First-principles data

At the PET-OMAD-S+D3(BJ) (machine-learned potential) level, Be2Hg4TeSe5 in No. 8 (-1.5% biaxial strain in the (001) plane) shows a lowest zone-center optical phonon frequency (negative if imaginary) of 24.00 cm^-1.
According to PBEsol, Hf2V3Pt in No. 166 has a lowest zone-center optical phonon frequency (negative if imaginary) of 112.1 cm^-1, a phonon contribution to the basal-plane electrical resistivity at 300 K of 37.13 micro-ohm cm, a phonon resistivity ρph parallel to c at T = 300 K of 69.09 micro-ohm cm, an electron-phonon coupling strength λ of 0.382 and a mean free path of electrons at 300 K of 3.807 nm.
According to GAM, H4SnNI3 in R3 (on the lattice of H4SnNBr3) has a lowest zone-center optical phonon frequency (negative if imaginary) of 32.81 cm^-1.
At the r2SCAN+D3(BJ)-ATM level, BeCd2Se3 in No. 156 shows a lowest zone-center optical phonon frequency (negative if imaginary) of 21.43 cm^-1, an orientationally averaged electronic relative permittivity εr,∞ of 6.250 and an isotropically averaged refractive index n(λ → ∞) of 2.500.
At the SevenNet-l3i5 (machine-learned potential) level, LaTlSSe in No. 187 shows a lowest zone-center optical phonon frequency (negative if imaginary) of 27.31 cm^-1.
At the r2SCAN level, bismuth(III) oxide in No. 167 shows a lowest zone-center optical phonon frequency (negative if imaginary) of 73.84 cm^-1, an orientationally averaged electronic relative permittivity εr,∞ of 6.317, an isotropically averaged refractive index n(λ → ∞) of 2.513 and a linear birefringence (e-ray index minus o-ray index) of -0.015. Experimentally, Bi2O3 (α (bismite), P21/c) has a refractive index of 2.42 (at 589 nm).
According to r2SCAN, Na2BaSiTe4 in No. 121 (on the lattice of Na2BaSiSe4) has a lowest zone-center optical phonon frequency (negative if imaginary) of -25.34 cm^-1.
According to HSE06, ScPdNiIn in No. 216 has a lowest zone-center optical phonon frequency (negative if imaginary) of 95.77 cm^-1.
According to PBEsol, cubic VFeSb (+1.5% uniaxial strain along [001]) has a lowest zone-center optical phonon frequency (negative if imaginary) of 205.6 cm^-1, a Tr(κL)/3 at 300 K of 22.19 W/m·K, a phonon thermal conductivity perpendicular to the c-axis at 300 K of 22.48 W/m·K, a κph ∥ c at 300 K of 21.62 W/m·K and an isotopically pure lattice thermal conductivity κ_pure at 300 K, averaged over x, y and z of 22.39 W/m·K. Measurements on unstrained VFeSb (F-43m) find a thermal conductivity of 13 W/(m K) (300 K). Measurements on unstrained VFeSb (half-Heusler, F-43m) find a thermal conductivity of 13 W/(m K) (298 K).
At the PBEsol level, LuHfN in No. 187 (on the lattice of ScHfN) shows a lowest zone-center optical phonon frequency (negative if imaginary) of 55.19 cm^-1.
At the PET-OMat-S (machine-learned potential) level, rock-salt barium monoxide in No. 225 (+1% biaxial strain in the (001) plane) shows a lowest zone-center optical phonon frequency (negative if imaginary) of 61.42 cm^-1.
According to PET-OMat-S (machine-learned potential), Ta3Tl in No. 123 has a lowest zone-center optical phonon frequency (negative if imaginary) of 104.8 cm^-1.
According to PBEsol, B8P3As4Sb in No. 6 has a lowest zone-center optical phonon frequency (negative if imaginary) of 101.3 cm^-1.
According to r2SCAN, In5As4Sb in No. 160 (+1.5% uniaxial strain along [11-20]) has a lowest zone-center optical phonon frequency (negative if imaginary) of 28.53 cm^-1.
At the r2SCAN level, Mg3ZnSeTe3 in No. 8 (+1.5% biaxial strain in the (100) plane) shows a lowest zone-center optical phonon frequency (negative if imaginary) of 44.11 cm^-1.
According to rev-vdW-DF2, InCuSe2 in No. 166 (remark: doubtful: the pseudopotential, basis or grid may have caused an error) has a lowest zone-center optical phonon frequency (negative if imaginary) of 76.98 cm^-1.